DFT results

Q: What does hybrid DFT (HSE06) give for IrAsTe [Pca21, #29] (-2.25% uniaxial deformation along [010])?
A: The calculated smallest direct gap is 1.829 eV, the median energy of the optical transitions is 4.665 eV, the energy relative to the unstrained cell is 10.10 meV/atom and the uniaxial stress, positive in tension is -7.404 GPa.

Q: What does PET-OMat-S (machine-learned potential) give for In3Al2P2N2As [Pm, #6]?
A: The energy of formation is -0.22 eV/atom.

Q: What does hybrid DFT (HSE06) give for Cd2Hg3Te5 [I-4m2, #119]?
A: The calculated smallest direct gap is 0.465 eV.

Q: What does hybrid DFT (HSE06) give for Li2TiF6 [P42/mnm] (+0.8% biaxial strain in the (100) plane)?
A: The calculated smallest direct gap is 6.688 eV.

Q: What does WC give for Nb2NiAl3 [P63/mmc, #194] (+2.4% equibiaxial strain in (10-10))?
A: The density of states within about 0.4 eV of the Fermi level is 0.541 states/eV per atom.

Q: What does GW (G0W0@HSE06) give for ScNbO4 [P-4m2, #115]?
A: The calculated smallest direct gap is 3.728 eV.
When ScNbO4 (monoclinic wolframite-type, P2/c) is measured, the band gap is 4.8 eV (powder, UV-vis diffuse reflectance).

Q: What does rVV10 give for SnGeSe2 [P4/mmm]?
A: The shear modulus (Hill average) is 32.86 GPa, the Young's modulus (Hill average) is 81.39 GPa, the elastic constant C11 is 93.28 GPa, the elastic constant C12 is 49.63 GPa, the elastic constant C13 is 12.18 GPa and the elastic constant C33 is 132.0 GPa.

Task: estimate the DFT (PBEsol) result for Fe2Ru4InGa [P4/mmm, #123].
Answer: volume 13.7 Å³/atom